Calculated properties

At the r²SCAN level, orthorhombic Sr-Ag-Tl compound SrAg2Tl in Pmma, #51 shows a volume of 25.5 Å³ per atom. At the r²SCAN level, cubic LiZnSb (lithium zinc antimonide) in F-43m, #216 shows a volume of 20.4 Å³ per atom. At the r²SCAN level, rhombohedral Y-Au compound YAu6 in R-3, #148 (nonmagnetic calculation) shows a volume of 18.7 Å³ per atom. At the r2SCAN+rVV10 level, tetragonal TlAuSe (thallium gold selenide) in P4/nmm, #129 shows a volume of 24.3 Å³ per atom. According to r²SCAN, tetragonal NaYS4 (sodium yttrium sulfide) in P4/nbm, #125 has a volume of 20.8 Å³ per atom. According to r²SCAN, hexagonal SrPt3B2 (strontium platinum boride) in P6/mmm, #191 has a volume of 14.5 Å³ per atom. At the r2SCAN+rVV10 level, triclinic KSnTaS5 (potassium tin tantalum sulfide) in P1, #1 shows a volume of 25.9 Å³ per atom. According to r2SCAN+rVV10, monoclinic NbCl5 (niobium chloride) in C2/m, #12 has a volume of 26.2 Å³ per atom. Experimentally, NbCl5 (P21/c) has a volume of 26.72 Å³/atom (diffraction). At the r²SCAN level, LaIrGeO in P4/nmm shows a volume of 18.6 Å³ per atom. At the r²SCAN level, Ti2ZnB2 in P4/mbm shows a volume of 11.0 Å³ per atom. At the r²SCAN level, alpha-Nb2C in Pnma, #62 shows a volume of 14.1 Å³ per atom. At the r²SCAN level, rutile-type ZnF2 shows a volume of 11.5 Å³ per atom. As measured, it has a volume of 11.56 Å³/atom (diffraction). According to r2SCAN+rVV10, tetragonal V-Zn-Ga compound V2ZnGa4 in P4/mbm, #127 has a volume of 14.8 Å³ per atom. At the r2SCAN+rVV10 level, NaMo3Te9 in Cm shows a volume of 29.7 Å³ per atom. According to r²SCAN, Li2Ag in Pnma has a volume of 16.3 Å³ per atom. At the r²SCAN level, rhombohedral LiSnAs (lithium tin arsenide) in R3m, #160 shows a volume of 24.4 Å³ per atom. At the GGA-PBEsol level, ε-TiH2 shows a volume of 7.0 Å³ per atom. Experiment gives TiH2 (I4/mmm) a volume of 7.25 Å³/atom (diffraction). According to r2SCAN+rVV10, NaUO2(BO3) in Cm has a volume of 13.3 Å³ per atom. When NaUO2(BO3) (Pbcm) is measured, the volume is 13.28 Å³/atom (diffraction). According to r2SCAN+rVV10, RbBaBr3 in R3c has a volume of 43.5 Å³ per atom. At the r²SCAN level, NaZnNi3O5 in P-1 shows a volume of 9.6 Å³ per atom. At the r²SCAN level, orthorhombic Ti2BN in Cmcm, #63 shows a volume of 10.1 Å³ per atom. According to r2SCAN+rVV10, MgAl2S4 in C2/m has a volume of 17.8 Å³ per atom. Measurements on MgAl2S4 (Pnma) find a volume of 19.10 Å³/atom (diffraction). At the GGA-PBE level, hexagonal LaNiAs (lanthanum nickel arsenide) in P-6m2, #187 shows a volume of 20.8 Å³ per atom. At the r²SCAN level, monoclinic NbWO4 (niobium tungsten oxide) in P21, #4 shows a volume of 11.4 Å³ per atom.